[r²SCAN+rVV10] BaGa2Ge2O8 [C2/c]: computed least direct gap = 4.10 eV
[HSE06] Ra4SrUO8 [P1]: computed least direct gap = 3.43 eV
[HSE06] MnPdF6 [Fm-3m]: computed least direct gap = 3.54 eV, density = 3.71 g/cm³
[PBE] CsPbVS4 [I222]: computed least direct gap = 1.98 eV
[HSEsol] ZrBrCl [P2_1/m]: computed least direct gap = 0.89 eV, density = 4.53 g/cm³, energy above competing phases = 57 meV/atom
[PBE] Al2V4O13 [C2/m]: computed least direct gap = 2.15 eV
[r²SCAN] titanite-type CaAlSiO4F: computed least direct gap = 6.18 eV
[r²SCAN] chromic sulfide [Pbcn]: computed least direct gap = 0.89 eV; vs lab value: Cr2S3 (R-3): band gap 0.98 eV (powder, UV-Vis absorption)
[r²SCAN+rVV10] YSc(OH)6 [R-3]: computed least direct gap = 5.64 eV
[PBE] Cs2FeO2F [C2221]: computed least direct gap = 0.83 eV
[HSE06] Na2NiS2 [Cmc2_1]: computed least direct gap = 2.92 eV
[PBE] hexagonal antiperovskite Ba3BiN: computed least direct gap = 0.83 eV
[HSE06] Rb2Pt3S4 [Fmmm]: computed least direct gap = 2.58 eV
[r²SCAN+U] FeGa2O4 [Imma]: computed least direct gap = 0.71 eV
[HSE06] CaSnTeO6 [P312]: computed least direct gap = 4.84 eV
[HSE06] YPtCl7 [R3]: computed least direct gap = 2.80 eV
[HSE06] NaMgSb [F-43m]: computed least direct gap = 1.84 eV
[HSE06] BiAlO3 [Cm]: computed least direct gap = 3.70 eV
[HSE06] alpha-aluminium trifluoride [R-3c]: computed least direct gap = 10.24 eV, density = 3.08 g/cm³, energy above competing phases = -3723 meV/atom; vs lab value: band gap 11.0 eV (approximate value), density 3.197 g/cm³ (293 K)
[HSE06] CaC2-type barium dicarbide: computed least direct gap = 3.47 eV
[HSE06] Mn2Be4As2Te3 [I-4m2]: computed least direct gap = 1.03 eV
[r²SCAN+U] GdRhWO6 [P-31c]: computed least direct gap = 2.11 eV
[HSE06] Cs2GeF6 [Fm-3m]: computed least direct gap = 8.75 eV
[r²SCAN] Ba3Y2Cu2PtO10 [C2/m]: computed least direct gap = 1.59 eV
[HSE06] Tl2Cu2SnS4 [Ibam]: computed least direct gap = 1.60 eV
[HSE06] CsRbLiI3 [Cmcm]: computed least direct gap = 4.78 eV
[HSE06] SrAlSiH [P3m1]: computed least direct gap = 1.73 eV, density = 3.14 g/cm³, energy above competing phases = -55 meV/atom
[HSE06] Li4HfGeN4 [P2_1/m]: computed least direct gap = 3.43 eV
[HSE06] Li2SiN2 [P-3m1]: computed least direct gap = 4.31 eV, density = 3.00 g/cm³, energy above competing phases = 321 meV/atom
[HSE06] Mg2Cd2SeS3 [P-4m2]: computed least direct gap = 2.65 eV
[r²SCANh] wurtzite-derived Mg2SbN3 [Cmc2_1]: computed least direct gap = 2.70 eV, density = 4.39 g/cm³
[r²SCAN] RbNaBe2F6 [Immm]: computed least direct gap = 7.35 eV